formula	symmetry	system	experimental value	functional	atomic volume [A^3/atom]
Sn₂CGe	P4̄m2	at 4 gigapascals	-	DFT (PBEsol)	20.7
Y₃Ga₈	Immm	-	-	r2SCAN meta-GGA	19.9
A15 triniobium germanide	-	-	volume = 17.25 Å³/atom (diffraction)	DFT (PBE)	17.2
Al₂InGaO₆	R3	+2% (0001) biaxial strain	-	DFT (PBE)	10.3
ZrHf₄N₅	I4/m	-	-	r2SCAN meta-GGA	11.6
TiNbMo₂	Imm2	+1.6% [100] uniaxial strain	-	r2SCAN meta-GGA	16.4
Ca2LaCP	P4mm	-	-	LAK	26.2
wurtzite indium mononitride	-	+1.5% (0001) biaxial strain	unstrained InN (P63mc): volume = 15.39 Å³/atom (diffraction)	PET-OMAD-S (machine-learned potential)	15.8
Eu₂Tl₂In	Pbam	-	-	PBE+U	33.4
cubic perovskite monostrontium ruthenate	-	at 5 gigapascals	SrRuO3 (Pnma) at ambient pressure: volume = 12.08 Å³/atom (diffraction)	DFT (PBEsol)	11.6
B₂NSb	P6̄m2	-	-	DFT-LDA	14.9
Mo₂Co	I4/mcm	-	-	DFT (PBEsol)	13.6
CoNi3	P63/mmc	-	-	MEAM (force field)	11.0
Rb₂CoF₅	C2/m	-	-	PBE+U	17.3
TaMoS₃Se	P3m1	-	-	PBE+D3(BJ)	18.7
InGa₃O₆	R3	+1.2% [0001] uniaxial strain	-	PBE+D3(BJ)	10.8
AlGaO3	Cm	-	-	DFT (PBE)	10.3
willemite-II Si3N4	I-43d	-	Si3N4 (P63/m): volume = 10.42 Å³/atom (diffraction)	DFT (PBEsol)	9.6
w-boron nitride	-	-	BN (F-43m): volume = 5.91 Å³/atom (diffraction)	DFT (PBE)	6.0
CdZnGe₄O₁₀	Amm2	-	-	DFT (PBEsol)	11.3
PbHfO₂S	P4/mmm	-	-	DFT (PBE)	17.7
Li₈SnO₆ (octalithium stannate)	R3̄	-2% (101̄0) biaxial strain	unstrained Li8SnO6 (R-3): volume = 8.77 Å³/atom (diffraction)	DFT (PBEsol)	8.5
Lu₂CoIn₃	P6₃/mmc	+1.2% [0001] uniaxial strain	-	MACE-MPA-0 (machine-learned potential)	21.7
Li6SbPTe8	Amm2	-	-	r2SCAN meta-GGA	29.5